{"compound": "LaZrN2I", "space_group": "P21/m", "system": "at 2 GPa", "method": "PBEsol", "lowest optical phonon at the zone centre (negative if imaginary) [cm⁻¹]": 52.31}
{"compound": "KSe", "space_group": "Immm", "method": "r²SCAN", "volume [Å³ per atom]": 37.0}
{"compound": "ZrV₂S₅Te", "space_group": "No. 156", "system": "at the lattice parameters of V₂MoS₅Te", "method": "r²SCAN+rVV10", "magnetic moment [μB per atom]": 0.21}
{"compound": "MgGe₂S₂Se", "space_group": "No. 71", "method": "HSE06", "calculated smallest direct gap [eV]": 1.327}
{"compound": "Ga₂In₂PAs₃", "space_group": "No. 156", "system": "2 GPa", "method": "r²SCAN", "volume [Å³ per atom]": 24.2}
{"compound": "scandium oxide bromide", "space_group": "No. 129", "method": "PBEsol", "calculated band gap [eV]": 3.46}
{"compound": "KRbSrCd2S4", "space_group": "Cm", "method": "SG4", "electron effective mass [electron masses]": 0.28}
{"compound": "CuAgBa₂Te₂F₂", "space_group": "No. 115", "method": "LDA", "formation energy [eV per atom]": -2.01}
{"compound": "Mo₃Ta₂Nb", "space_group": "No. 38", "method": "BEEF-vdW", "formation energy [eV per atom]": -0.11}
{"compound": "Sc6AlGaSi4", "space_group": "C2/m", "system": "+1.6% biaxial strain in the (001) plane", "method": "r²SCAN", "volume [Å³ per atom]": 19.2}
{"compound": "HgPb₂O₂I₂", "space_group": "No. 12", "method": "HSE06", "calculated band gap [eV]": 2.64}
{"compound": "Ba2Mn4PbGe3", "space_group": "Amm2", "method": "r²SCAN", "remark": "doubtful: it relaxed to a cell whose proportions differ from the given one's by over 8%", "density of states within about 0.4 eV of the Fermi level [states/eV per atom]": 0.321, "spin polarisation near the Fermi level [%]": 30.83, "highest zone-centre vibration of the computed cell [cm⁻¹]": 223.3, "largest spin moment on one atom [μB]": 4.108}
{"compound": "ordered Sr₀.₅Ca₀.₅Se₂", "space_group": "No. 13", "method": "PBEsol", "hole mass (harmonic mean over directions) [m_e]": 0.482}
{"compound": "InLuOSe₂", "space_group": "No. 129", "method": "HSE06", "electron effective mass [electron masses]": 0.18}
{"compound": "ordered Sn₀.₅Si₀.₁₂₅Ge₀.₃₇₅", "space_group": "No. 25", "system": "shear strain of +4.5% between the [001] and [100] directions", "method": "r²SCAN", "mean distance to the nearest neighbour [Å]": 2.597, "shortest distance from Sn to its first shell of neighbours [Å]": 2.645, "longest distance from Sn to its first shell of neighbours [Å]": 2.802}
{"compound": "CrTi₂H₂", "space_group": "No. 139", "method": "SevenNet-l3i5 (machine-learned potential)", "lowest optical phonon at the zone centre (negative if imaginary) [cm⁻¹]": 188.5}
{"compound": "NaCl-type barium monotelluride", "method": "WC", "volume [Å³ per atom]": 41.8, "measured": "volume = 42.62 Å³/atom (diffraction)"}
{"compound": "Ge5Si2C", "space_group": "P3m1", "system": "+0.75% uniaxial strain along [11-20]", "method": "WC", "density of states within about 0.2 eV of the Fermi level [states/eV per atom]": 0.084}
{"compound": "AgSr₂LiO₄", "space_group": "No. 123", "system": "uniaxially strained by +3% along [001]", "method": "r²SCAN", "remark": "without LO-TO splitting", "highest zone-center phonon [cm⁻¹]": 590}
{"compound": "RhIr₂Te₃S₆", "space_group": "No. 12", "method": "PBEsol", "formation energy [eV per atom]": -0.30}
{"compound": "CaNaAsO₄", "space_group": "No. 82", "method": "PBEsol+U", "calculated smallest direct gap [eV]": 3.698}
{"compound": "barium hexafluorostannate", "space_group": "No. 166", "system": "at the lattice parameters of BaIrF₆", "method": "PBEsol", "lowest optical phonon at the zone centre (negative if imaginary) [cm⁻¹]": -57.96}
{"compound": "Zn₃K₆O", "space_group": "No. 12", "method": "PBEsol", "density of states within about 0.2 eV of the Fermi level [states/eV per atom]": 0.441}
{"compound": "CaRbCsClI₃", "space_group": "No. 44", "method": "MS2", "remark": "doubtful: it includes the strain energy of another functional's geometry", "formation energy [eV per atom]": -1.94}